Task: estimate the SevenNet-0+D3(BJ) (machine-learned potential) result for CaCdZnTe3 (P3m1, no. 156).
Answer: wavenumber of the lowest-lying optical phonon at the Brillouin zone centre (negative if imaginary) 18.98 cm⁻¹

Task: estimate the r2SCAN+D3(BJ)-ATM result for YGa3O6 (R3, no. 146) (-3% biaxial strain parallel to (0001), zero out-of-plane strain) (remark: doubtful).
Answer: harmonic average of the effective mass of holes over crystal directions 2.736 m_0

Task: estimate the PBE result for LuFeC4 (I4/mmm).
Answer: enthalpy of formation 0.63 eV/atom

Task: estimate the r2SCAN result for CoNi2 (P-3m1, no. 164) (applied [1-100]–[0001] shear of +4.5%).
Answer: density of states N(E) averaged over approximately E_F ± 0.2 eV 1.009 states/eV per atom, mean carrier speed at the Fermi energy 3.578 10⁵ m/s, spin polarization ratio near the Fermi energy -72.81 %, maximum local spin moment 1.917 μ_B, strain energy E_s 4.694 meV/atom and shear component of the stress tensor 3.079 GPa

Q: What does revPBE+D3(BJ) give for an isolated sheet of In2GaAlSe6 (+3% equibiaxial in-plane strain)?
A: The EA is 4.46 eV.

Q: What does rev-vdW-DF2 give for PbGe2SnTe5 (P3m1, no. 156) (P3m1 site ordering, fraction of unlike pairs = 30%)?
A: The density ρ is 6.755 g/cc, the average distance from each atom to its closest neighbor is 2.970 Å, the a is 4.271 Å and the unit-cell edge length c is 34.52 Å.

Q: What does PBE+D3(BJ) give for In3GaP4 (P-43m, no. 215)?
A: The computed smallest valence-to-conduction band gap at the same k-point is 0.823 eV.
In experiments on In0.75Ga0.25P (P63mc), the band gap is 1.6 eV (nanostructure, 10 K, photoluminescence assigned to band-to-band emission).

Q: What does PBE give for Nd2SbO2 (I4/mmm) (-2% biaxial strain in the (110) plane)?
A: The unit-cell edge length c is 13.44 Å.
Experimentally, unstrained Nd2SbO2 (I4/mmm) has c = 13.555 Å (single crystal, 293 K, single-crystal X-ray diffraction).